CsRbBr2 in P-6m2 by DFT-PBEsol => volume per atom 42.9 Å3/atom
NbPd6Sb in P4/mmm by PET-OMAD-S (machine-learned potential) => volume per atom 15.5 Å3/atom
Pb5SSe2Te2 in I4mm by DFT-PBEsol => volume per atom 30.0 Å3/atom
MgFeF6 in R-3, +2.4% biaxial strain in the (0001) plane by PET-OMat-S (machine-learned potential) => volume per atom 13.5 Å3/atom
RbNbSe3 in Cmc21, +1% biaxial strain in the (001) plane by DFT-r2SCAN => volume per atom 30.2 Å3/atom
Ti4ZnInN2 in P-6m2 by rVV10+U => volume per atom 14.4 Å3/atom
RbVOBr2Cl2 in C2 by DFT-r2SCAN => volume per atom 28.4 Å3/atom
TiGeTe in P4/nmm by HISS => volume per atom 18.8 Å3/atom
monoclinic SiAs in C2/m, at 6 GPa by SCAN+rVV10 => volume per atom 19.7 Å3/atom
Hg3Zn3Se5Te in P3m1 by DFT-r2SCAN => volume per atom 27.0 Å3/atom
CuBC4N4 in P-43m, -3% uniaxial strain along [001] by DFT-HSE06 => volume per atom 16.0 Å3/atom
Cu2ZnSnS2Te2 in Fmm2 by DFT-PBEsol => volume per atom 23.4 Å3/atom
α-AgGaO2, -2% uniaxial strain along [0001] by PET-MAD-S 1.6 (machine-learned potential) => volume per atom 11.8 Å3/atom; vs measured: unstrained AgGaO2 (Pna21): volume = 13.59 Å³/atom (293 K, diffraction)
CaIrSn in P4/nmm by DFT-HSE06 => volume per atom 23.1 Å3/atom
Cu6SnWSe8 in F-43m by vdW-DF3-opt1 => volume per atom 22.1 Å3/atom
Ir2SbAsSe2 in P21 by DFT-PBEsol => volume per atom 18.6 Å3/atom